Calculated properties

Crystal  Space group  System  Method  Result  measured
zeta-FeZn₁₃  -  biaxial ε∥ = -2%, (001) plane  PBE  lattice constant a 10.51 Å; lattice constant b 7.465 Å; lattice constant c 5.197 Å; density 7.510 g/cm³; mean distance to the nearest neighbour 2.571 Å; shortest distance from Zn to its first shell of neighbours 2.557 Å  FeZn13 (C2/m): a = 10.862, b = 7.608, c = 5.061 Å (X-ray diffraction, on the paper's own axes); unstrained FeZn13 (monoclinic, C2/m): density = 7.18 g/cm³
YSc2Al3N6  C2  -  PBEsol  lattice constant a 5.404 Å; lattice constant b 9.188 Å; lattice constant c 5.389 Å; density 4.572 g/cm³; mean distance to the nearest neighbour 2.076 Å; β of the conventional cell 111.0 °  -
W₂MoO₉  Cmmm  biaxial ε∥ = -0.5%, (001) plane  PBE  lattice constant a 7.422 Å; lattice constant b 12.83 Å; lattice constant c 3.832 Å; density 5.532 g/cm³; mean distance to the nearest neighbour 1.910 Å; shortest distance from Mo to its first shell of neighbours 1.904 Å  -
Hf₃NbO₈  Amm2  -3% uniaxial strain parallel to [010]  PBEsol  lattice constant a 3.612 Å; lattice constant b 6.878 Å; lattice constant c 10.22 Å; density 9.891 g/cm³; mean distance to the nearest neighbour 2.039 Å; shortest distance from Hf to its first shell of neighbours 2.025 Å  -
InFe₂GaO₅  C2/c  -  PBE+U  lattice constant a 3.435 Å; lattice constant b 5.859 Å; lattice constant c 22.65 Å; β of the conventional cell 91.50 °  -
Ta₂NbN₃  Cm  -  PBE  lattice constant a 7.726 Å; lattice constant b 2.954 Å; lattice constant c 5.879 Å; density 12.57 g/cm³; mean distance to the nearest neighbour 2.232 Å; β of the conventional cell 102.0 °  -
TiTaNbC₃  P3̄m1  P3̄m1-ordered, unlike-pair fraction 33%  PBE  lattice constant a 3.139 Å; lattice constant c 15.33 Å; density 9.084 g/cm³; mean distance to the nearest neighbour 2.208 Å  -
Ag5PS4I2  Amm2  -  PBEsol  lattice constant a 7.435 Å; lattice constant b 11.21 Å; lattice constant c 6.619 Å; density 5.735 g/cm³; mean distance to the nearest neighbour 2.365 Å; shortest distance from I to its first shell of neighbours 2.803 Å  -
hexagonal K₃Sb  -  at 1 gigapascals  r2SCAN  lattice constant a 5.952 Å; lattice constant c 10.51 Å; density 2.462 g/cm³; mean distance to the nearest neighbour 3.464 Å; shortest distance from Sb to its first shell of neighbours 3.436 Å; longest distance from Sb to its first shell of neighbours 3.854 Å  K3Sb (hexagonal, P63/mmc) at ambient pressure: a = 6.037, c = 10.716 Å, density = 2.36 g/cm³ (X-ray density)
CdO  Fm-3m  at 8 GPa  r2SCAN  lattice constant a 4.650 Å; density 8.485 g/cm³; mean distance to the nearest neighbour 2.325 Å; shortest distance from Cd to its first shell of neighbours 2.325 Å; longest distance from Cd to its first shell of neighbours 2.325 Å; change in volume -4.675 %  CdO (Fm-3m) at ambient pressure: density = 8 g/cm³; CdO (sodium chloride structure, Fm-3m) at ambient pressure: a = 4.69 Å (298 K)
WMo₇N₈  P6̄m2  +0.5% uniaxial strain parallel to [0001]  PBEsol  lattice constant a 2.830 Å; lattice constant c 22.75 Å; density 10.18 g/cm³; mean distance to the nearest neighbour 2.145 Å; shortest distance from N to its first shell of neighbours 2.122 Å; longest distance from N to its first shell of neighbours 2.232 Å  -
B₈N₆PAs  Pmm2  at 1.5 gigapascals  PBE+D3(BJ)  lattice constant a 2.689 Å; lattice constant b 12.70 Å; lattice constant c 4.772 Å; density 2.817 g/cm³; mean distance to the nearest neighbour 1.520 Å; shortest distance from N to its first shell of neighbours 1.357 Å  -
CrWN₂  P6̄m2  biaxial ε∥ = -1.5%, (0001) plane  PBEsol  lattice constant a 2.750 Å; lattice constant c 5.431 Å; density 12.31 g/cm³; mean distance to the nearest neighbour 2.073 Å; shortest distance from Cr to its first shell of neighbours 2.057 Å; longest distance from Cr to its first shell of neighbours 2.057 Å  -
NbMoSe₃Te  P3m1  -  r2SCAN+D3(BJ)  lattice constant a 3.430 Å; lattice constant c 13.22 Å; density 6.821 g/cm³; mean distance to the nearest neighbour 2.596 Å; shortest distance from Te to its first shell of neighbours 2.777 Å; longest distance from Te to its first shell of neighbours 2.777 Å  -
W4SeTe7  Pm  +1.5% biaxial strain in the (001) plane  PBE+D3(BJ)  lattice constant a 6.291 Å; lattice constant b 3.513 Å; lattice constant c 13.28 Å; density 9.666 g/cm³; mean distance to the nearest neighbour 2.729 Å; shortest distance from Se to its first shell of neighbours 2.648 Å  -
β-brass (CuZn)  Pm3̄m  -  PBE  lattice constant a 2.959 Å; density 8.261 g/cm³; mean distance to the nearest neighbour 2.563 Å; shortest distance from Zn to its first shell of neighbours 2.563 Å; longest distance from Zn to its first shell of neighbours 2.563 Å  a = 2.94 Å (β', B2, phase below 450 °C), density = 8.32 g/cm³ (zhanghengite, calculated from X-ray cell)
CsTlAs₂F₁₂  P1̄  biaxial ε∥ = -1.2%, (001) plane  PBE  lattice constant a 5.197 Å; lattice constant b 5.204 Å; lattice constant c 10.65 Å; density 4.221 g/cm³; mean distance to the nearest neighbour 1.944 Å; shortest distance from Tl to its first shell of neighbours 3.076 Å  -
K₂VAsO₆  Fm3̄m  at 9 gigapascals  PBE  lattice constant a 7.503 Å; density 4.718 g/cm³; mean distance to the nearest neighbour 2.021 Å; mean distance from the As site to its 6 nearest neighbours 1.858 Å  -
W2MoSi6  C222  at 16 GPa  PBEsol  lattice constant a 4.480 Å; lattice constant b 7.767 Å; lattice constant c 6.473 Å; density 9.322 g/cm³; mean distance to the nearest neighbour 2.507 Å; shortest distance from Mo to its first shell of neighbours 2.515 Å  -
TaNbC₂  P4/mmm  -  PBEsol  lattice constant a 3.145 Å; lattice constant c 4.441 Å; density 11.26 g/cm³; mean distance to the nearest neighbour 2.221 Å  -
Ge2Si2C  R3m  -2% biaxial strain in the (0001) plane  PBEsol  lattice constant a 3.525 Å; lattice constant c 45.80 Å; density 4.315 g/cm³; mean distance to the nearest neighbour 2.104 Å; shortest distance from Si to its first shell of neighbours 1.898 Å; longest distance from Si to its first shell of neighbours 2.339 Å  -
CdSn₄S₅  I4/mmm  biaxial ε∥ = +0.75%, (001) plane  PBEsol  lattice constant a 4.066 Å; lattice constant c 28.28 Å; density 5.309 g/cm³; mean distance to the nearest neighbour 2.687 Å; shortest distance from Cd to its first shell of neighbours 2.613 Å; longest distance from Cd to its first shell of neighbours 2.875 Å  -
Li₂Al₂SiGe₃O₁₂  P1  -  PBE  lattice constant a 5.436 Å; lattice constant b 6.523 Å; lattice constant c 6.581 Å; density 3.892 g/cm³; mean distance to the nearest neighbour 1.765 Å; shortest distance from Ge to its first shell of neighbours 1.714 Å  -
Zr4Al2CN  P-3m1  -1.2% biaxial strain in the (0001) plane  PBEsol  lattice constant a 3.225 Å; lattice constant c 14.49 Å; density 5.660 g/cm³; mean distance to the nearest neighbour 2.436 Å; shortest distance from Zr to its first shell of neighbours 2.246 Å; longest distance from Zr to its first shell of neighbours 2.259 Å  -